Computed values

[optB88-vdW] InCuHf [P63mc]: atomic volume = 18.9 A^3/atom
[rMS-RPBEl] NiCuYP2 [I-4m2]: atomic volume = 14.6 A^3/atom
[r2SCAN+D3(BJ)-ATM] Ac2SrS2H4 [I4/mmm]: atomic volume = 18.8 A^3/atom
[LC-ωPBE] AlGa2Y2Sb5 [R3m]: atomic volume = 32.4 A^3/atom
[TM] HgZn2BeTe4 [P-42m]: atomic volume = 27.8 A^3/atom
[MACE-MPA-0 (machine-learned potential)] CaAuZn2Si [I4mm]: atomic volume = 19.1 A^3/atom
[r2SCAN+D3(BJ)+SOC] CdBeSSe [Pmc21]: atomic volume = 20.5 A^3/atom
[HSE06] InNiCu2 [P4/mmm]: atomic volume = 13.7 A^3/atom
[PET-OMat-S (machine-learned potential)] Y3ZnN [Pmmm]: atomic volume = 21.8 A^3/atom
[PET-OMAD-S (machine-learned potential)] AlLa2Si2 [Immm]: atomic volume = 22.5 A^3/atom
[HSE06] CoWZrSi2 [F222] (remark: doubtful): atomic volume = 15.3 A^3/atom
[LDA] orthorhombic Cu2GeSe3 [Imm2]: atomic volume = 20.7 A^3/atom; vs lab value: Cu2GeSe3 (Cc): volume 21.48 Å³/atom (293 K, diffraction)